1. YGa₃ (#221): r2SCAN mass density 6.46 g/cm3, energy above the lowest-energy combination of other phases 53 meV/atom, atomization energy per atom 3.70 eV per atom, DOS at the Fermi level 0.43 per eV per atom
2. K6RuAs4 (P63mc): r2SCAN mass density 2.87 g/cm3, atomization energy per atom 2.55 eV per atom
3. Heusler Ni₂MnIn: r2SCAN magnetic moment 1.2 μ_B/atom [experiment: saturation moment per atom = 1.143 μB (low-temperature magnetization)]
4. cadmium diarsenide (CdAs₂) (#98): r2SCAN magnetic moment 0.0 μ_B/atom
5. Cs₂PbHgF₆ (#148): an optimally tuned hybrid (PBE-based, with a spin-orbit correction) calculated energy difference ΔEg between the smallest direct and fundamental band gaps using the optimally tuned (OT) hybrid 0.86 eV
6. TcCl2F2 (I-42m): HSE06 calculated E_gap 2.8 eV
7. Cs3Au3SbAs (R3m): HSE06 calculated lowest direct bandgap 1.85 eV
8. Cs3CoO3Br (P-1): r2SCAN+U ΔEf -1.5 eV per atom
9. V₃Mn₂Ge₃O (#193): r2SCAN mass density 7.15 g/cm3, energy above the lowest-energy combination of other phases 93 meV/atom, atomization energy per atom 4.52 eV per atom
10. Be₅Al (#216): r2SCAN magnetic moment 0.0 μ_B/atom
11. CuNi2O3 (Immm): r2SCAN+U mass density 6.89 g/cm3, energy above the lowest-energy combination of other phases 98 meV/atom, DOS at the Fermi level 0.69 per eV per atom
12. MnW₂O₆ (#136): r2SCAN+U calculated E_gap 0.4 eV
13. Ta2Cr3Al15 (Fmmm): PBE shear modulus of elasticity 81 GPa, modulus of elasticity 198 GPa
14. CsLiHg₂Br₆ (#145): r2SCAN+rVV10 magnetic moment 0.0 μ_B/atom
15. barium iron tantalate (Ba₂FeTaO₆) (#123): r2SCAN+U calculated lowest direct bandgap 1.17 eV
16. LuPt (#62): r2SCAN mass density 14.85 g/cm3, atomization energy per atom 6.39 eV per atom, DOS at the Fermi level 0.52 per eV per atom